At the r2SCAN+rVV10 level, monoclinic Ba2Cu2ZrSe5 [C2/m, no. 12] (remark: without LO-TO splitting) shows a highest phonon wavenumber at q = 0 (without LO–TO splitting) of 219 1/cm.
According to DFT (r2SCAN), tetragonal Ba2SrRuO6 [I4/m, no. 87] (remark: without LO-TO splitting) has a highest phonon wavenumber at q = 0 (without LO–TO splitting) of 737 1/cm.
At the r2SCAN+U level, hexagonal barium ferrite [P63/mmc, no. 194] (remark: has imaginary modes; without LO-TO splitting) shows a highest phonon wavenumber at q = 0 (without LO–TO splitting) of 717 1/cm. Experimentally, BaFe12O19 (M-type hexaferrite (magnetoplumbite), P63/mmc) has a highest zone-centre phonon of 720 cm⁻¹ (film, Raman scattering).
At the DFT (r2SCAN) level, hexagonal Co3GeSi2 [P6/mmm, no. 191] (remark: has imaginary modes; without LO-TO splitting) shows a highest phonon wavenumber at q = 0 (without LO–TO splitting) of 443 1/cm.
According to DFT (r2SCAN), triclinic CuSbO3F [P-1, no. 2] (remark: without LO-TO splitting) has a highest phonon wavenumber at q = 0 (without LO–TO splitting) of 811 1/cm.
At the DFT (r2SCAN) level, CrB-type calcium monosilicide (remark: without LO-TO splitting) shows a highest phonon wavenumber at q = 0 (without LO–TO splitting) of 380 1/cm. In the lab, CaSi (Cmcm) shows a highest zone-centre phonon of 355.9 cm⁻¹ (film, micro-Raman at room temperature).
At the DFT (r2SCAN) level, Ni3Ti-type TiPt3 (remark: without LO-TO splitting) shows a highest phonon wavenumber at q = 0 (without LO–TO splitting) of 245 1/cm.
At the DFT (r2SCAN) level, zeta-niobia (remark: without LO-TO splitting) shows a highest phonon wavenumber at q = 0 (without LO–TO splitting) of 936 1/cm. In the lab, Nb2O5 (C2/c) shows a highest zone-centre phonon of 935 cm⁻¹ (B, 298 K).